| Formula | Space group | System | Method | Result | expt. |
|---|---|---|---|---|---|
| InGa5P5As | P3m1 | +1% uniaxial strain along [0001] | DFT-PBE | mean lateral strain ε_lat -0.178 % | - |
| rock salt HfN | - | - | DFT-PBEsol | density 14.12 g/cc; average nearest-neighbour interatomic distance 2.245 Å; unit-cell parameter a 4.490 Å; average N-site bond length (6 nearest neighbors) 2.245 Å | density = 14 g/cm³, a = 4.525 Å |